When the (110) surface of ZnTe (F-43m) is measured, the ionisation energy is 5.76 eV ((110) face). GGA-PBE predicts that a (110)-oriented surface of zinc telluride (ZnTe) (space group F-43m) (6.6 Å film) has an ionization potential of 5.25 eV. PET-MAD-S 1.6 (machine-learned potential) gives a neutral Hf vacancy (VHf) in C15 Zn2Hf (24-atom cell, Hf-rich) a formation energy of 2.09 eV. Experimentally, SiC (F-43m) has a bulk modulus of 224 GPa (β (cubic)). PET-MAD-S 1.6 (machine-learned potential) gives 3C-silicon carbide a bulk modulus of 204 GPa. GGA-PBE predicts that VGeO4 (space group Cmmm) has a density of states within about 0.2 eV of the Fermi level of 0.454 states/eV per atom, a spin polarisation near the Fermi level of 94.75 % and a largest spin moment on one atom of 0.963 μB. GGA-PBE predicts that the (100) surface of Nb4Ta2C3 (space group C2/m) (8.1 Å film) has a mean distance to the nearest neighbour of 2.149 Å, a distance between the film's outermost nuclei of 6.743 Å and a shortest distance between two atoms of 2.096 Å. mBJ gives a Bi-for-Sr substitution (BiSr) in ZnSr2N2 (space group I4/mmm) (1 in 10) a net spin moment of the cell of 1 μB and a largest spin moment on one atom of 0.296 μB. DFT-LDA gives a Ti-for-Zr substitution (TiZr) in tetragonal zirconia (1 in 8) (remark: doubtful) a substitution energy of 1.35 eV. GGA-PBE gives a neutral O vacancy (VO) in cassiterite (tin dioxide) (24-atom cell) a mean outward shift of the defect site's first shell of neighbours of -0.046 Å and a largest shift of a host atom of 0.072 Å.